First-principles data

* Ta5C3P2 (R-3m): HSE12s volume 13 Å³/atom
* CsGeTaS₅ (P-1, triclinic): PET-OMat-S (machine-learned potential) volume 30 Å³/atom
* C₂₆H₁₂F₂N₂O₄ (P2₁/c, monoclinic), pressure: 1 GPa: rVV10 volume 9 Å³/atom [lab value: C26H12F2N2O4 (P21/c) at ambient pressure: volume 10.64 Å³/atom (295 K, diffraction)]
* Cr₂AlC (R3m, rhombohedral): r2SCAN+rVV10 volume 11 Å³/atom
* MgGeO₃ (R3, rhombohedral), biaxially strained by -2.4% in the (0001) plane: PET-OMAD-S+D3(BJ) (machine-learned potential) volume 9 Å³/atom [lab value: unstrained MgGeO3 (C2/c): volume 10.88 Å³/atom (293 K, diffraction)]
* hexagonal InGaO3 (P63/mmc): SevenNet-l3i5 (machine-learned potential) volume 12 Å³/atom [lab value: volume 11.42 Å³/atom (diffraction)]
* MgCd₅S₂Te₄ (P3m1, trigonal): PET-OMat-S (machine-learned potential) volume 32 Å³/atom
* Pt5PbP (P4/mmm), +1.2% biaxial strain in the (110) plane: r2SCAN meta-GGA volume 17 Å³/atom
* MgCd₂Zn₄Te₇ (R3m, rhombohedral), biaxially strained by +0.75% in the (0001) plane: DFT (PBEsol) volume 31 Å³/atom
* In₅AlAs₆ (Pm, monoclinic): DFT (PBEsol) volume 27 Å³/atom
* CsSnI2Br (Pmmm): DFT (PBEsol) volume 42 Å³/atom
* Pt₂PdSe₆ (P-31m, trigonal): r2SCAN+D3(BJ) volume 20 Å³/atom
* Cu₃SbTe₄ (I-42m, tetragonal): SOGGA volume 27 Å³/atom
* C₃₁H₁₆Br₂N₉ (P-1, triclinic), pressure: 3 GPa: rVV10 (remark: doubtful: the cell isn't fully relaxed) volume 10 Å³/atom [lab value: C31H16Br2N9 (P-1) at ambient pressure: volume 12.22 Å³/atom (293 K, diffraction)]
* lime (CaO), biaxially strained by -1.2% in the (110) plane: MACE-MPA-0 (machine-learned potential) volume 14 Å³/atom [lab value: unstrained CaO (Fm-3m): volume 13.94 Å³/atom (298 K, diffraction)]
* ScTiSnN (P-6m2, hexagonal): DFT (PBEsol) volume 15 Å³/atom